First-principles data

PBEsol+SOC predicts that Ti3Al2 (space group R-3m) has a magnetic moment per atom of 0.23 μB/atom. GGA-PBEsol gives FrScTe2 (space group P63/mmc) a conduction-band effective mass of 0.52 m0. HSE06+D3(BJ) predicts that carbon dioxide (space group No. 167) has a calculated lowest direct band-gap energy E_dir of 8.500 eV. HSE predicts that CsK2InCl6 (space group R3) has a calculated lowest direct band-gap energy E_dir of 5.379 eV. SevenNet-l3i5 (machine-learned potential) gives GaCo₂Y₃ (space group No. 123) (remark: without LO-TO splitting) a highest-frequency Γ mode without LO–TO splitting of 189 cm⁻¹. GGA-PBEsol predicts that AgAuMg₂ (space group No. 225) has an E_f of -0.44 eV/atom. TASK gives Al₂GaScN₄ (space group No. 10) a conduction-band effective mass of 0.50 m0. When WS2 (R3m) is measured, the smallest direct gap is 2.06 eV (3R, 77 K, A exciton transition energy, exciton binding not added). r2SCAN+D3(BJ)+SOC predicts that 3R-tungsten disulfide has a calculated lowest direct band-gap energy E_dir of 1.718 eV. Measurements on unstrained Co (P63/mmc) find a saturation moment per atom of 1.8 μB (saturation magnetization). LDA (VWN) gives hcp cobalt (+3% [1-100]/[0001] shear strain) a magnetic moment per atom of 1.54 μB/atom. In the lab, unstrained Cu2ZnSnSe4 (I-4) shows a highest zone-centre phonon of 236 cm⁻¹ (powder, Raman). GGA-PBEsol gives Cu2ZnSnSe4 (space group I-42m) (+1% biaxial strain in the (110) plane) (remark: without LO-TO splitting) a highest-frequency Γ mode without LO–TO splitting of 220 cm⁻¹. WC predicts that Ni₂PtMo (space group No. 25) (remark: doubtful: it includes the strain energy of another functional's geometry) has an energy relative to the I-4m2 phase of 56.09 meV/atom. GGA-PBEsol predicts that LuLaLi₂Te₄ (space group No. 10) (remark: without LO-TO splitting) has a highest-frequency Γ mode without LO–TO splitting of 230 cm⁻¹. rev-vdW-DF2 predicts that Sr2TeBr2 (space group R-3m) (+2.25% uniaxial strain along [0001]) has a min. optical phonon freq. at Γ (imag. as negative) of 54.22 cm⁻¹. GGA-PBEsol gives GaB₂P₂Sb (space group No. 156) (remark: without LO-TO splitting) a highest-frequency Γ mode without LO–TO splitting of 717 cm⁻¹. When unstrained Zn2SiO4 (willemite, R-3) is measured, the band gap is 5.4 eV. DD-RSH-CAM gives zinc silicate-III (+3% [001]/[010] shear strain) a calculated lowest direct band-gap energy E_dir of 7.078 eV. HSE06+BSE predicts that Ba₂IBr₃ (space group No. 115) has a n(589 nm) with excitonic effects of 2.055.